DFT results

Crystal & Space group & measured & Functional & Volume [Å³/atom] \\
\hline
LuSF & P4/nmm & LuSF (R-3m): volume = 18.72 Å³/atom (diffraction) & r2SCAN+D3(BJ)-ATM+SOC & 15.2 \\
PdRuSi2 & Fm-3m & - & HSE06 & 13.1 \\